Computed values

Compound, Space group, Case, Method, Result, experimental value
WTiO4, I-4m2, -, DFT-PBE, C33 220.6 GPa; C44 57.72 GPa, -
rhombohedral LuTeF, R-3m, -, DFT-PBEsol, C33 159.1 GPa; C44 17.01 GPa; ν_H 0.315; aggregate compressional wave velocity V_P 3.595 km s⁻¹; aggregate shear-wave velocity V_S 1.867 km s⁻¹; Debye temperature from elastic constants 220.2 K, -
SrCu2S2, I4/mmm, on the lattice of BaCu2S2, DFT-r2SCAN, C33 106.5 GPa; C44 4.26 GPa; ν_H 0.372, -
tetragonal Al5P2As2Sb, I-4m2, -, DFT-PBEsol, C33 106.4 GPa; C44 49.15 GPa, -
hexagonal TaMoSe4, P-6m2, -, PBE+D3(BJ), C33 48.55 GPa; C44 19.48 GPa; ν_H 0.231, -
tetragonal MoOS, P4/nmm, -, PBE+D3(BJ), C33 75.21 GPa; C44 4.28 GPa, -
tetragonal Li3NbO8, I-42m, -, DFT-PBEsol, C33 70.75 GPa; C44 16.43 GPa; ν_H 0.275; aggregate compressional wave velocity V_P 5.459 km s⁻¹; aggregate shear-wave velocity V_S 3.039 km s⁻¹; Debye temperature from elastic constants 460.7 K, -
tetragonal PbTiO2S, P4/mmm, -, DFT-PBE, C33 160.6 GPa; C44 37.25 GPa; ν_H 0.267; aggregate compressional wave velocity V_P 5.482 km s⁻¹; aggregate shear-wave velocity V_S 3.093 km s⁻¹; Debye temperature from elastic constants 408.9 K, -
rhombohedral magnesium germanium nitride, R-3m, on the lattice of MgSnN2, DFT-PBEsol, C33 263.4 GPa; C44 71.70 GPa; ν_H 0.207; aggregate compressional wave velocity V_P 5.958 km s⁻¹; aggregate shear-wave velocity V_S 3.620 km s⁻¹; Debye temperature from elastic constants 531.9 K, -
hexagonal vanadium(III) nitride, P63/mmc, -, DFT-PBEsol, C33 858.1 GPa; C44 319.6 GPa; ν_H 0.221; aggregate compressional wave velocity V_P 10.26 km s⁻¹; aggregate shear-wave velocity V_S 6.138 km s⁻¹; Debye temperature from elastic constants 993.5 K, "VN (Fm-3m): Poisson's ratio 0.256 (film, VRH average of measured elastic constants), Debye temperature 420 K (calorimetric)"
wurtzite ZnTe, P63mc, -, PBE+D3(BJ), C33 94.84 GPa; C44 18.39 GPa; ν_H 0.305; aggregate compressional wave velocity V_P 3.764 km s⁻¹; aggregate shear-wave velocity V_S 1.992 km s⁻¹; Debye temperature from elastic constants 217.0 K, "ZnTe (F-43m): Poisson's ratio 0.31, longitudinal speed of sound 3.8 km/s (298 K); ZnTe (zincblende, F-43m): Debye temperature 223 K (from elastic constants, low-temperature limit)"
phenacite-type trigermanium tetranitride, -, -, DFT-PBEsol, C33 407.6 GPa; C44 65.30 GPa; ν_H 0.313; empirically estimated Vickers hardness 12.04 GPa; aggregate compressional wave velocity V_P 7.477 km s⁻¹; aggregate shear-wave velocity V_S 3.898 km s⁻¹, Ge3N4 (Fd-3m): Vickers hardness 25 GPa (load 5 N)
CdMg2Bi2, P-3m1, -, DFT (LDA), C33 67.23 GPa; C44 8.64 GPa; ν_H 0.424; aggregate compressional wave velocity V_P 2.812 km s⁻¹; aggregate shear-wave velocity V_S 1.022 km s⁻¹; Debye temperature from elastic constants 114.3 K, -
CdZnSe2, P-4m2, -, r²SCAN+D3(BJ)-ATM, C33 79.72 GPa; C44 28.67 GPa, -
tetragonal Pb2TiSnO6, P4/mmm, -, DFT-PBE, C33 260.0 GPa; C44 84.52 GPa, -
Ba2ZrPbO6, P4/mmm, -, DFT-PBE, C33 242.2 GPa; C44 69.13 GPa; ν_H 0.254; aggregate compressional wave velocity V_P 5.655 km s⁻¹; aggregate shear-wave velocity V_S 3.249 km s⁻¹; Debye temperature from elastic constants 429.4 K, -